Calculated properties

| Formula | Symmetry | Case | experiment | Method | Remark | Result |
|---|---|---|---|---|---|---|
| Ba2PdCuP2 | P-6m2 | - | - | LDA | - | density of states within about 0.2 eV of the Fermi level 0.326 states/eV per atom |
| AgHg2LuSe2S2 | Cm | - | - | r2SCAN+SOC | - | formation energy -0.76 eV/atom |
| MgCdZnO3 | P-3m1 | uniaxially strained by -3% along [0001] | - | r²SCAN | - | energy relative to the unstrained cell 7.251 meV/atom; uniaxial stress, positive in tension -7.108 GPa |
| BaAgSn3 | I4mm | - | - | GGA-PBEsol | without LO-TO splitting | highest zone-center phonon frequency 167 cm-1 |
| CdAuSn | F-43m | lattice parameters set to AgAuSn values | - | HSE | - | lowest optical phonon at the zone centre (negative if imaginary) 120.6 cm⁻¹ |
| MoTi2SiC4 | P3m1 | - | - | TM | - | density of states within about 0.2 eV of the Fermi level 0.329 states/eV per atom |
| ZnNbF6 | P312 | 15 GPa | - | r²SCAN | without LO-TO splitting | highest zone-center phonon frequency 673 cm-1 |
| Al4P3As | P-4m2 | ε_biax = +2% in the (001) plane | - | MACE-MPA-0 (machine-learned potential) | without LO-TO splitting | highest zone-center phonon frequency 433 cm-1 |
| AlGaSe5 | I-4 | - | - | HSE | - | computed smallest direct gap 2.467 eV |
| MgTiSe3 | R-3 | - | - | r²SCAN | - | formation energy -1.28 eV/atom |
| SnZnS2 | P6_3mc | - | - | evGW@r2SCAN | - | computed band gap 1.32 eV |
| Rb2TiCl2Br4 | C2/m | - | - | HSE | - | computed band gap 2.79 eV |
| Nb2Ru | P4/mmm | - | - | r²SCAN | - | density of states within about 0.4 eV of the Fermi level 0.889 states/eV per atom; highest zone-centre vibration of the computed cell 269.3 cm⁻¹ |
| BaScGeF | P4/nmm | ε_biax = +1% in the (110) plane | - | r²SCAN | - | strain normal to the (110) plane -0.617 % |
| Ba2Pd2SiGe5 | Amm2 | +1.2% shear, axes [010] and [100] | - | r²SCAN | - | density of states within about 0.2 eV of the Fermi level 0.354 states/eV per atom; energy relative to the unstrained cell 0.143 meV/atom; shear stress 0.266 GPa |
| Cs2MgTiTe4 | I-42m | - | - | TPSS | - | formation energy -0.92 eV/atom |
| BaMgCdSb2 | F222 | - | - | r²SCAN | - | volume 31.0 Å³/atom |
| TiWO5 | Amm2 | - | - | MACE-MPA-0 (machine-learned potential) | - | lowest optical phonon at the zone centre (negative if imaginary) -364.2 cm⁻¹ |
| α-rubidium azide | I4/mcm | - | formation enthalpy -0.42 kJ/mol (298 K) | PET-MAD-S 1.6 (machine-learned potential) | - | formation energy -0.23 eV/atom |
| ZnPb4Se2Te3 | I-4m2 | - | - | HSE | - | computed smallest direct gap 1.052 eV |
| potassium tantalum oxide | Pm-3m | - | highest zone-centre phonon 546 cm⁻¹ (single crystal, 300 K, hyper-Raman scattering) | r²SCAN | without LO-TO splitting | highest zone-center phonon frequency 531 cm-1 |
| InGaSb2 | P-4m2 | 2 + 2 superlattice | - | PET-OMAD-S+D3(BJ) (machine-learned potential) | - | volume 30.3 Å³/atom |
| V2AuCu | P4mm | - | - | SOGGA11 | - | resistivity times mean free path, ρλ (in the basal plane) 7.030 10⁻¹⁶ Ω m²; resistivity times mean free path, ρλ (along c) 14.04 10⁻¹⁶ Ω m² |
| CrB-type NbB | Cmcm | -1.6% biaxial strain in the (001) plane | - | r²SCAN | - | density of states within about 0.2 eV of the Fermi level 0.216 states/eV per atom; mean Fermi velocity 6.276 10⁵ m/s; energy relative to the unstrained cell 11.25 meV/atom; mean in-plane stress, positive in tension -10.18 GPa |